Calculated properties

[PET-OMAD-S (machine-learned potential)] La2RuAlO6 (P4/mmm), at 8 GPa: atomic volume = 11.1 Å³/atom
[GGA-PBE] wurtzite aluminium nitride: atomic volume = 10.6 Å³/atom; vs experiment: volume 10.43 Å³/atom (diffraction)